Computed values

Task: estimate the vdW-DF result for KLuS2 (space group R-3m).
Answer: calculated min. direct gap 3.273 eV

Task: estimate the MACE-MPA-0 (machine-learned potential) result for Pt$_2$GeSi (space group P4/mmm) (remark: without LO-TO splitting).
Answer: top zone-centre optical mode 269 1/cm

Q: What does r2SCAN+rVV10 give for the Mo-Al compound MoAl$_2$ (space group I4$_1$/amd) (P = 6 GPa) (remark: doubtful: the average over energy may be far from the value at the Fermi level itself, and can even change the other way)?
A: The DOS within ~0.4 eV of E$_F$ is 0.666 states/eV per atom.

Q: What does PET-OMAD-S (machine-learned potential) give for CuHfTiBi3 (space group Pmm2) (+4.5% shear strain between [001] and [100])?
A: The E(ε) − E(0) is 3.958 meV/atom and the τ$_{shear}$ is 1.387 GPa.

Task: estimate the DFT (PBEsol) result for NbSi$_2$C$_3$ (space group P3m1).
Answer: mean atomic volume 11.6 Å³ per atom

Task: estimate the DFT (PBE) result for Hg$_4$Sn$_2$S$_4$TeSe (space group Amm2).
Answer: mass density 7.668 g cm⁻³, mean nearest-neighbor separation 2.746 Å, lattice parameter along the a axis 5.747 Å, b-axis lattice constant 5.757 Å, unit-cell parameter c 18.00 Å and Hg-site bond distance averaged over the first neighbor shell 2.888 Å

Task: estimate the DFT (PBE) result for tantalum vanadium carbide (Ta$_4$VC$_5$) (space group I4/mmm) (ε_[100] = +2%, uniaxial).
Answer: DOS within ~0.2 eV of E$_F$ 0.425 states/eV per atom, E(ε) − E(0) 6.451 meV/atom and σ$_{uniaxial}$ (tensile > 0) 9.574 GPa

Experimentally, unstrained CoB (Pnma) has a volume of 7.86 Å³/atom (diffraction).
Q: What does SevenNet-l3i5 (machine-learned potential) give for CoB (space group Pnma) (-1.2% uniaxial strain along [100])?
A: The mean atomic volume is 7.7 Å³ per atom.

Q: What does DFT (PBE) give for Ta$_2$Mo$_2$SeTe$_7$ (space group P3m1) (remark: doubtful: it includes the strain energy of another functional's geometry)?
A: The E$_{form}$ is -0.32 eV atom⁻¹.

When CdVO3 (Pnma) is measured, the net moment is 0.2 μB/atom (roughly, at 2 K, by SQUID magnetometry, on a polycrystal).
Task: estimate the r2SCAN+rVV10 result for cadmium vanadium oxide (CdVO$_3$) (space group Cmcm).
Answer: magnetization M 0.20 μB per atom

Q: What does PET-OMat-S (machine-learned potential) give for Pd$_2$GeSi (space group P2$_1$) ((001) in-plane biaxial strain of +2.4%, no out-of-plane cell relaxation)?
A: The E(ε) − E(0) is 14.97 meV/atom and the average in-plane stress (σ$_{xx}$ + σ$_{yy}$)/2 (tensile > 0) is 6.032 GPa.

Q: What does DFT (r2SCAN) give for tantalum niobium carbide (Ta$_2$NbC$_3$) (space group P$\bar{6}$m2) (ε_[0001] = -2%, uniaxial)?
A: The mean atomic volume is 13.0 Å³ per atom.